{"compound": "InV₂", "space_group": "I4/mmm, no. 139", "system": "-2% equibiaxial strain in (001)", "method": "N12", "lowest optical phonon at the zone centre (negative if imaginary) [cm⁻¹]": 153.9}
{"compound": "AuBaSbTe₃", "space_group": "P2₁/m, no. 11", "method": "PET-OMAD-S (machine-learned potential)", "volume [Å³ per atom]": 32.5}
{"compound": "yttrium monoaluminate", "space_group": "P2₁/m, no. 11", "experiment": "YAlO3 (P63/mmc): volume 12.34 Å³/atom (diffraction)", "method": "r2SCAN", "volume [Å³ per atom]": 13.4}
{"compound": "CuIrNi", "space_group": "I4mm, no. 107", "system": "at 5 GPa", "method": "PET-OMat-S (machine-learned potential)", "remark": "without LO-TO splitting", "highest zone-center phonon [cm⁻¹]": 266}
{"compound": "dicopper tin trisulfide", "space_group": "Imm2, no. 44", "experiment": "Cu2SnS3 (Cc): volume 20.06 Å³/atom (293 K, diffraction)", "method": "HSE12", "volume [Å³ per atom]": 20.3}
{"compound": "ordered CdS₀.₅Se₀.₂₅Te₀.₂₅", "space_group": "I-4, no. 82", "method": "v2-sregTM", "calculated band gap [eV]": 1.00}
{"compound": "In4Al3Sb4As3", "space_group": "R3m", "system": "on the lattice of Ga4Al3Sb4As3", "method": "MS-B86bl", "remark": "doubtful: the gap is so narrow that the bands may be crossed or inverted", "calculated smallest direct gap [eV]": 0.034}
{"compound": "Cs₂F₆InLi", "space_group": "P-3m1, no. 164", "system": "strained +0.75% in shear between [11-20] and [0001]", "method": "PET-OMAD-S (machine-learned potential)", "remark": "without LO-TO splitting", "highest zone-center phonon [cm⁻¹]": 503}
{"compound": "IrMoNbZr", "space_group": "F-43m, no. 216", "method": "SCAN", "formation energy [eV per atom]": -0.57}
{"compound": "delafossite copper aluminum dioxide", "space_group": "R-3m, no. 166", "system": "+1.6% uniaxial deformation along [11-20], cell otherwise fixed", "method": "rigid-ion Morse (force field)", "energy relative to the unstrained cell [meV/atom]": 2.166, "uniaxial stress, positive in tension [GPa]": 4.315}
{"compound": "BaRhZn2", "space_group": "R3m", "method": "r2SCAN", "remark": "doubtful: two programs disagree under PBEsol", "lattice constant c [Å]": 16.95}
{"compound": "ordered BaHf₀.₅Ti₀.₅RhSb₂", "space_group": "C222, no. 21", "method": "PET-OMAD-S (machine-learned potential)", "remark": "without LO-TO splitting", "highest zone-center phonon [cm⁻¹]": 279}
{"compound": "MgLaNi2P2", "space_group": "P-3m1", "system": "-1.5% biaxial strain in the (11-20) plane, other dimensions held", "method": "r2SCAN", "lowest optical phonon at the zone centre (negative if imaginary) [cm⁻¹]": 121.9}
{"compound": "molybdic anhydride-II", "space_group": "P2₁/m, no. 11", "system": "uniaxially strained by +0.75% along [001]", "method": "r2SCAN+rVV10", "energy relative to the unstrained cell [meV/atom]": 0.080, "uniaxial stress, positive in tension [GPa]": 0.192}
{"compound": "I₅LiSn₂", "space_group": "C2, no. 5", "system": "uniaxially strained by -1% along [100]", "method": "r2SCAN", "volume [Å³ per atom]": 40.0}
{"compound": "GaTi₃Zn₂", "space_group": "Cmmm, no. 65", "method": "MACE-MPA-0 (machine-learned potential)", "volume [Å³ per atom]": 15.6}
{"compound": "CdIn2GeAs4", "space_group": "I-42m", "method": "PET-OMAD-S (machine-learned potential)", "lowest optical phonon at the zone centre (negative if imaginary) [cm⁻¹]": 47.47, "mean lattice thermal conductivity at 300 K [W/(m K)]": 8.015, "lattice thermal conductivity across the c axis at 300 K [W/(m K)]": 8.243, "lattice thermal conductivity along the c axis at 300 K [W/(m K)]": 7.558, "mean lattice thermal conductivity at 300 K with a single isotope of each element [W/(m K)]": 8.083}
{"compound": "Ge₂ZnZr", "space_group": "P4/nmm, no. 129", "method": "PBEsol", "bulk modulus [GPa]": 117}
{"compound": "W2Ru5Ag", "space_group": "Amm2", "method": "PET-OMAD-S (machine-learned potential)", "bulk modulus [GPa]": 289}
{"compound": "Au₂CaGeTi", "space_group": "I-4m2, no. 119", "method": "optB88-vdW", "volume [Å³ per atom]": 20.6}
{"compound": "Ge₂ScY", "space_group": "Amm2, no. 38", "method": "r2SCAN", "density of states within about 0.2 eV of the Fermi level [states/eV per atom]": 0.475, "mean Fermi velocity [10⁵ m/s]": 4.764}
{"compound": "monobromosilane", "space_group": "Cmc2₁, no. 36", "method": "PBE0", "calculated band gap [eV]": 6.83}
{"compound": "ZnCd2Al3Bi3Te3", "space_group": "Cm", "method": "r2SCAN+D3(BJ)-ATM", "formation energy [eV per atom]": -0.25}
{"compound": "Cu2ZrAs2", "space_group": "P-3m1", "method": "PBEsol", "density of states within about 0.2 eV of the Fermi level [states/eV per atom]": 0.171}
{"compound": "Ag₂HgSiTe₄", "space_group": "Pmn2₁, no. 31", "method": "r2SCAN", "hole mass (harmonic mean over directions) [m_e]": 0.157}
{"compound": "CdS₇Zn₆", "space_group": "R3m, no. 160", "system": "strained +3.6% in shear between [11-20] and [0001]", "method": "PBEsol", "lowest optical phonon at the zone centre (negative if imaginary) [cm⁻¹]": 30.80}
{"compound": "hafnium monosilicide", "space_group": "P6₃/mmc, no. 194", "method": "r2SCAN", "resistivity times mean free path, ρλ (along c) [10⁻¹⁶ Ω m²]": 35.71, "energy relative to the Cmcm structure [meV/atom]": 642.3}
{"compound": "PbSe₂Zn", "space_group": "R3m, no. 160", "method": "rVV10", "volume [Å³ per atom]": 28.3}
{"compound": "Au₂InZr₃", "space_group": "P4/mmm, no. 123", "method": "PBEsol", "bulk modulus [GPa]": 127}
{"compound": "Hf2NbN", "space_group": "Cmmm", "method": "r2SCAN+SOC", "volume [Å³ per atom]": 16.4}
{"compound": "AsGa₃N₂", "space_group": "P3m1, no. 156", "system": "+2% equibiaxial strain in (10-10)", "method": "HSEsol", "density of states within about 0.4 eV of the Fermi level [states/eV per atom]": 0.073, "mean in-plane stress, positive in tension [GPa]": 5.320}
{"compound": "SbRh3", "space_group": "Pm-3m", "method": "SCAN", "volume [Å³ per atom]": 15.0}